First-principles data

tetragonal RuMg (No. 123) by r2SCAN meta-GGA -> calculated band-gap energy 0.0 eV
trigonal BaCd2P2 (No. 164), pressure: 6 GPa by PBE+D3(BJ) -> calculated band-gap energy 0.9 eV [lab value: BaCd2P2 (P-3m1) at ambient pressure: band gap 1.46 eV (powder, photoluminescence)]
orthorhombic Ti3Pd3Ga2B (No. 38) by DFT (PBEsol) -> calculated band-gap energy 0.0 eV
monoclinic La4B2N5 (No. 12), under uniaxial strain of -0.8% in the [100] direction by DFT (PBEsol) -> longest La bond length in the first coordination shell 2.968 angstrom, mean ε_trans 0.223 %